Simulation summary

compound	space group	functional	atomic volume [A^3/atom]	experiment
antifluorite Mg2Sn	Fm-3m, #225	DFT (r2SCAN)	25.6	volume 25.80 Å³/atom (diffraction)